crystal & symmetry & case & observed & method & remark & result \\
\hline
Pb2SnSSe2 & Imm2 & (100) surface, 8.4 Å film & - & HSE06 & - & specific surface energy 0.2 J m-2 \\
Ag$_{2}$HgSiS$_{3}$Te & Cm & (010) facet, 4.0-Å-thick slab & - & HSE06 & - & theoretical minimum direct energy gap 2.626 eV \\
Hf$_{2}$Te$_{3}$ & R$\bar{3}$ & - & - & r2SCAN & - & unit-cell parameter a 7.015 Å; c-axis lattice parameter 19.80 Å; ρ$_{calc}$ 8.737 g/cm^3; mean nearest-neighbour distance 2.886 Å; shortest interatomic distance d$_{min}$ 2.880 Å \\
YU$_{3}$Bi$_{4}$ & Pm$\bar{3}$m & - & - & LDA & - & compression modulus 75 GPa \\
Y$_{3}$Ir$_{2}$NiAl$_{3}$ & P$\bar{6}$2m & - & - & MACE-MPA-0 (machine-learned potential) & - & c$_{44}$ 59.13 GPa; Hill-averaged Poisson ratio 0.315; longitudinal wave velocity of the polycrystalline aggregate 4.345 km s⁻¹; aggregate shear-wave velocity V$_{S}$ 2.260 km s⁻¹; θ$_{D}$ from the mean sound velocity 282.6 K \\
Cs4RhO4 & C2/m & - & - & LDA & doubtful: it includes the strain energy of another functional's geometry & E$_{f}$ -1.4 eV atom⁻¹ \\
Rh₂DySi₂ & I4/mmm & - & - & PBEsol & doubtful & near-Fermi-level density of states (DOS, window half-width ≈ 0.2 eV) 1.357 states/eV per atom; spin polarization ratio near the Fermi energy -67.91 % \\
Ti$_{5}$Al & Cmmm & - & - & r2SCAN+D3(BJ) & - & near-Fermi-level density of states (DOS, window half-width ≈ 0.4 eV) 1.149 states/eV per atom \\
SrAs & Immm & (100) facet, 6.9-Å-thick slab & - & PBEsol & - & WF 3.0 eV \\
AlNbO$_{4}$ & P2/c & (001) facet, 7.3-Å-thick slab & - & HSE03 & doubtful: it includes the strain energy of another functional's geometry & specific surface energy 1.5 J m-2 \\
K$_{2}$PdS$_{2}$ & Pbam & - & - & r2SCAN & - & cell volume per atom 24 Å³ per atom \\
double perovskite Sr$_{2}$InSbO$_{6}$ & - & - & band gap = 4.2 eV (powder, diffuse reflectance) & HSE06 & - & theoretical largest eigenvalue gap in the neighborhood of the Fermi level 3.557 eV; theoretical occupied-unoccupied gap 3.557 eV \\